DFT results

| formula | space group | system | measured | functional | remark | result |
|---|---|---|---|---|---|---|
| SrLaPt2P2 | P-3m1 | -2% biaxial strain in the (0001) plane | - | HSE06 | - | calculated electronic band gap 0.00 eV |
| radium lead chloride RaPbCl6 | R-3, #148 | - | - | HSE06 | - | D_calc 4.614 g/cm3; average nearest-neighbor distance 2.638 Å; lattice parameter along the a axis 9.672 Å; c 8.609 Å; mean Pb-site bond distance (CN = 6) 2.529 Å |
| L12 uranium trialuminide | - | uniaxial strain ε = +1.5% along [001] | - | r2SCAN | not the ground state | net spin moment 0.68 μ_B/atom |
| stillwellite-type lead borophosphate | - | +1.2% (10-10) biaxial strain | unstrained PbBPO5 (P3121): volume = 11.55 Å³/atom (diffraction) | PBEsol | - | atomic volume 12.1 Å³/atom |
| C18H12ClN3O3 | P-1, #2 | at p = 2 GPa | - | HSE06+D3(BJ) | doubtful: the cell isn't fully relaxed; without LO-TO splitting | highest phonon wavenumber at q = 0 (without LO–TO splitting) 3326 1/cm |
| intermetallic Pt3Ni3Cd2 | Pmmm, #47 | FM state | - | HSE06 | doubtful: it includes the strain energy of another functional's geometry | heat of formation -0.26 eV/atom |
| Ag2N2C2SO | Pm | - | - | DSH | - | calculated electronic band gap 4.31 eV |
| Pb2Cd2Sb3P | C2, #5 | - | - | PBEsol | - | heat of formation 0.13 eV/atom |
| Nb2O5 | P-1 | at 12 GPa | Nb2O5 (amorphous) at ambient pressure: band gap = 3.4 eV | GW (G0W0@HSE06) | - | calculated electronic band gap 3.75 eV |
| intermetallic Hg5Al2 | I4/mmm, #139 | at p = 2.5 GPa | - | rSCAN | - | density of states within about 0.2 eV of the Fermi energy 0.347 states/eV per atom |
| Sc4SnTe4 | C2/m | - | - | PET-OMAD-S (machine-learned potential) | - | softest optical mode frequency at q = 0 (negative if unstable) 58.49 1/cm |
| intermetallic Zr2Mo3Ni | R-3m, #166 | - | - | r2SCAN | - | calculated electronic band gap 0.00 eV |
| Cu2CaSiTe3S | Pc, #7 | - | - | PBEsol | - | heat of formation -0.50 eV/atom |
| HfS2Br2 | C2/m, #12 | - | - | PET-OMat-S+D3(BJ) (machine-learned potential) | - | atomic volume 25.3 Å³/atom |
| intermetallic Rh2CuAl4 | R-3m, #166 | - | - | r2SCAN | - | heat of formation -0.77 eV/atom |
| SnPb5S5Te | P3m1, #156 | - | - | SevenNet-l3i5 (machine-learned potential) | - | heat of formation -0.44 eV/atom |